{"formula": "orthorhombic Bi2GeO5", "sg": "No. 36", "measured": "a = 15.667, b = 5.493, c = 5.376 Å (diffraction, on the paper's own axes)", "xc": "DFT-r2SCAN", "calculated density [g/cm^3]": 8.079, "mean nearest-neighbour distance [Å]": 1.962, "a [Å]": 15.73, "b [Å]": 5.522, "lattice constant c [Å]": 5.400, "average distance between Ge and its 4 nearest neighbours [Å]": 1.766}
{"formula": "orthorhombic CaYAu2Ga4", "sg": "No. 38", "case": "neutral vacant Ga site (site 1 of 2), 32-atom cell", "xc": "r²SCAN+SOC", "density of states within about 0.4 eV of the Fermi energy [states/eV per atom]": 0.312}
{"formula": "orthorhombic AgAu3Al4O8", "sg": "No. 44", "xc": "DFT-PBEsol", "enthalpy of mixing ΔH_mix from the P63/mmc end members AgAlO2 and AuAlO2 [meV/atom]": -7.177}
{"formula": "tetragonal MgMnNi2N", "sg": "No. 123", "xc": "DFT-r2SCAN", "C13 [GPa]": 80.75, "C33 [GPa]": 333.4, "C44 [GPa]": 58.16, "maximum spin magnetic moment on a single atom [Bohr magnetons]": 3.462, "isotropic Poisson ratio (VRH)": 0.295, "polycrystalline longitudinal elastic wave velocity vl [km/s]": 6.460}
{"formula": "B2 IrAl", "sg": "Pm-3m", "xc": "DFT-HSE06", "density of states within about 0.4 eV of the Fermi energy [states/eV per atom]": 0.182}
{"formula": "cubic ScZrRuIr(110)", "sg": "No. 216", "case": "11.4 Å film", "xc": "DFT-r2SCAN", "mean nearest-neighbour distance [Å]": 2.737, "separation of the film's two opposite outermost atomic planes [Å]": 9.407, "minimum interatomic distance [Å]": 2.637}
{"formula": "orthorhombic Mg2Ag3In", "sg": "No. 65", "case": "Ga replacing In, 16.7% Ga", "xc": "DFT-PBEsol", "density of states within about 0.4 eV of the Fermi energy [states/eV per atom]": 0.244}
{"formula": "tetragonal ordered Rb0.5K0.5MgH3", "sg": "No. 123", "case": "Cs replacing K, 1 in 4", "xc": "DFT-r2SCAN", "energy of substitution [eV]": 0.50}
{"formula": "tetragonal Nb5Te4", "sg": "No. 87", "case": "Bi replacing Nb (12-fold site), 1 in 15", "xc": "DFT-r2SCAN", "energy of substitution [eV]": 2.14}
{"formula": "RbNaMg2Bi2", "sg": "P4mm", "xc": "DFT-PBEsol", "G_VRH [GPa]": 9.86, "modulus of elasticity (Hill average) [GPa]": 24.79, "C11 [GPa]": 50.60, "C12 [GPa]": 6.12, "C13 [GPa]": 10.64, "C33 [GPa]": 16.23}
{"formula": "cubic MoNi7", "sg": "No. 225", "xc": "DFT-HSE06", "density of states within about 0.4 eV of the Fermi energy [states/eV per atom]": 0.466, "spin polarization near the Fermi level [%]": 47.28, "maximum spin magnetic moment on a single atom [Bohr magnetons]": 1.221}
{"formula": "monoclinic Fe3Pt4Ni2(100)", "sg": "No. 12", "case": "11.8 Å film", "xc": "DFT-r2SCAN", "magnetic moment [μB/atom]": 1.45}